First-principles data

According to hybrid DFT (HSE06), the Sb_Te defect in AgCd₂AlTe₄ in No. 121 (1 in every 16 substituted) (remark: doubtful: it includes the strain energy of another functional's geometry) has a substitution energy of 1.9 eV.

At the PBEsol+SOC level, MnSiGe in No. 42 shows a magnetic moment of 0.3 μB/atom.

At the DFT (r2SCAN) level, the LaY₂ScO₆ (010) surface in No. 8 (5.6 Å thick film) shows an ionization potential of 4.3 eV.

According to r2SCAN+SOC, ZrRuSi in No. 9 has a density of states within about 0.4 eV of the Fermi level of 0.378 states/eV per atom.

According to GW (G0W0@r2SCAN), a sheet of Hf2S3Se in Pm (2 layers) has a calculated band gap of 2.1 eV.

At the DFT (r2SCAN) level, Sr2SnO2S2 in C2/m shows a volume of 20 Å³/atom.

At the hybrid DFT (HSE06) level, a neutral Fe-on-Si antisite (next to 1 Fe, 6 Mn and 6 Si) in Mn3FeSi4 in R3 (32-atom cell) shows a density of states within about 0.4 eV of the Fermi level of 0.300 states/eV per atom, a spin polarisation near the Fermi level of -23.23 %, a net spin moment of the cell of 39.77 μB and a largest spin moment on one atom of 3.153 μB.

At the BEEF-vdW level, the NiZn₁₃ (100) surface in No. 12 (10.4 Å thick film) shows a density of states within about 0.2 eV of the Fermi level of 0.297 states/eV per atom.

According to DFT-PBEsol, the In_Ag defect in Ba₃Pd₇Ag₂ in No. 12 (1 in every 6 substituted) has a substitution energy of -0.7 eV.

At the DFT-PBEsol level, the V_Pd[0] defect (site 1 of 4) in Ta₂Pd₉Au in No. 123 (24-atom supercell) shows a density of states within about 0.4 eV of the Fermi level of 0.298 states/eV per atom.

At the DFT (LDA) level, the Cuᵢ[0] defect in TiCuSb in No. 139 (30-atom supercell) shows a density of states within about 0.4 eV of the Fermi level of 0.672 states/eV per atom.

Experimentally, KFeCl3 (Pnma) has an ordered moment of 4.1 μB (for Fe, 4.2 K, neutron powder diffraction). According to M06-SX, KFeCl₃ in No. 12 has a largest spin moment on one atom of 3.600 μB.

According to DFT (r2SCAN), Sr substituting for Y (8-fold site) in Y3TaO7 in Cmcm (1 in 12) (remark: doubtful: the cell's symmetry or starting geometry may have kept it from a lower structure) has a substitution energy of 4.1 eV.

At the HSE12 level, the Y₃Sc₂InN₆ (100) surface in No. 12 (15.0 Å thick film) shows an ionization potential of 3.7 eV.

According to PET-OMAD-S (machine-learned potential), the BaMg₂Au (001) surface in No. 63 (4.2 Å thick film) has a surface energy of 0.6 J/m2.

At the HSE12s level, the NbRh₈ (001) surface in No. 139 (7.6 Å thick film) shows a density of states within about 0.2 eV of the Fermi level of 0.994 states/eV per atom.